Calculated properties

cubic Mo6RuAl (Pm-3, No. 200)
functional: OFR2
calculated E_gap: 0.00 eV

rhombohedral Sc2SiGeTe6 (R3, No. 146)
functional: HSE06+D3(BJ)
calculated E_gap: 0.99 eV

Zn3SSe2 (I-4m2), +2.4% biaxial strain in the (001) plane
functional: HSE06
calculated E_gap: 2.52 eV

rhombohedral CdMg3S4 (R-3m, No. 166)
functional: WC
calculated E_gap: 1.77 eV

RbSnAs (R3m)
functional: HSE06
calculated E_gap: 0.87 eV

tetragonal aluminum tantalate (I41md, No. 109)
functional: PBEsol
calculated E_gap: 2.64 eV

AgAlSe2 (P3m1), -0.75% uniaxial strain along [1-100]
functional: PBEsol
calculated E_gap: 0.88 eV
experiment: unstrained AgAlSe2 (chalcopyrite, I-42d): band gap = 2.55 eV

rhombohedral CdB2PbO6 (R-3, No. 148), biaxially strained by +2.4% in the (10-10) plane
functional: r²SCAN
calculated E_gap: 1.52 eV

rhombohedral CoNi2Ag (R-3m, No. 166)
functional: LDA
calculated E_gap: 0.00 eV

rhombohedral In3Sn2PbSb3 (R3, No. 146)
functional: r2SCAN-L
calculated E_gap: 0.00 eV

tetragonal Ti3AuAl2 (P4/mmm, No. 123)
functional: HSE12
calculated E_gap: 0.00 eV

3R-tungsten diselenide
functional: HSE06+D3(BJ)
calculated E_gap: 1.28 eV
experiment: WSe2 (2H, P63/mmc): band gap = 1.3 eV (time-resolved ARPES)

tetragonal CaPtBN (P4/nmm, No. 129)
functional: HSE06
calculated E_gap: 0.00 eV

monoclinic AgSeO3 (P21/m, No. 11), cell parameters taken from AgTeO3
functional: PBEsol
remark: doubtful: two programs disagree under PBEsol
calculated E_gap: 0.43 eV

ZnSiSb2 (I-42d), +1% biaxial strain in the (100) plane, other dimensions held
functional: DD-RSH-CAM
calculated E_gap: 1.03 eV

hexagonal Ti3Ru3GeSi2 (P-62m, No. 189)
functional: HSE06
calculated E_gap: 0.00 eV

monoclinic Sn4PbGeS2Te4 (Cm, No. 8)
functional: r2SCAN0
remark: doubtful
calculated E_gap: 0.93 eV

GePtS3Se (C2/m)
functional: HSE06
calculated E_gap: 1.26 eV

rhombohedral Cd4Zn4S5Se3 (R3m, No. 160), cell parameters taken from Mg4Zn4S5Se3
functional: HSE06
calculated E_gap: 1.84 eV

hexagonal V4Au3 (P6/mmm, No. 191)
functional: PBEsol
calculated E_gap: 0.00 eV

orthorhombic CsMgAgSe2 (Cmme, No. 67)
functional: HSEsol
calculated E_gap: 2.97 eV

monoclinic Ga2BAlN3As (Pm, No. 6)
functional: r2SCAN-L
calculated E_gap: 0.36 eV

orthorhombic BaSrSn2S6 (Amm2, No. 38)
functional: PBEsol+D3(BJ)
remark: doubtful: the gap is so narrow that the bands may be crossed or inverted
calculated E_gap: 0.10 eV

rhombohedral BaRh2Sn (R-3m, No. 166)
functional: r2SCAN+D3(BJ)-ATM
calculated E_gap: 0.00 eV